| crystal | symmetry | functional | remark | result | expt. |
|---|---|---|---|---|---|
| VWF6 | R-3 | r2SCAN+U | - | volume 14 Å³ per atom | - |
| hexagonal BaInO2Cl | P63/mmc | r²SCAN | - | volume 23 Å³ per atom | - |
| tetragonal YTa2Os3 | P4mm | r²SCAN | - | net magnetic moment 0.0 μB per atom | - |
| LaCuOS | P4/nmm | r2SCANh | - | net magnetic moment 0.0 μB per atom | - |
| hexagonal TlBeF3 | P-62m | r2SCAN+rVV10 | - | formation energy -2.9 eV per atom | - |
| orthorhombic MgSiAs2 | C222 | QSGW with the vertex | - | band gap by QSGW with the vertex 1.94 eV; least direct gap by QSGW with the vertex 1.94 eV | MgSiAs2 (I-42d): optical gap 1.83 eV (at an unstated temperature), band gap 1.83 eV |
| tetragonal AgBaF4 | I4/mcm | GGA-PBE | - | formation energy -2.5 eV per atom | - |
| KLi2NbO4 | Ama2 | PBEsol, quasi-harmonic to first order | - | mean linear thermal expansion at 300 K by PBEsol 24.8 10⁻⁶/K; mean Grüneisen parameter at 300 K by PBEsol 1.30 | - |
| monoclinic Na2Co3O6 | C2/m | r²SCAN | the magnetic order is undecided | largest atomic moment 0.25 μB; magnetisation 0.00 T; size of the spin polarisation at Fermi level 0.0 %; lead of parallel spins over the best other order -1 meV per magnetic atom | - |
| trigonal Ba2PtCl2 | P-3m1 | GGA-PBE | - | formation energy -1.8 eV per atom | - |
| cubic K2TlBi | Fm-3m | r²SCAN | - | volume 37 Å³ per atom | - |
| tetragonal SrHfO3 | I4/mcm | r²SCAN | - | density 7.63 g/cm³; energy above competing phases 7 meV/atom; cohesive energy 6.98 eV/atom | SrHfO3 (perovskite): density 7.74 g/cm³ (from unit-cell volume) |
| trigonal ordered K1.5Na0.5SO4 | P-3m1 | HSE | - | theoretical band gap 7.3 eV | - |
| tetragonal Hf2Pd2Hg | P4/mbm | r²SCAN | - | density 13.68 g/cm³; cohesive energy 4.83 eV/atom; states at Fermi level 0.614 per eV per atom | - |
| CoBeP | Pnma | r²SCAN | - | largest atomic moment 0.27 μB; magnetisation 0.09 T; size of the spin polarisation at Fermi level 47 %; lead of parallel spins over the best other order 10.7 meV per magnetic atom | - |
| orthorhombic Sr2Cu3O5 | Cmmm | r2SCAN+rVV10 | - | largest atomic moment 0.47 μB; magnetisation 0.00 T; lead of parallel spins over the best other order -51 meV per magnetic atom | - |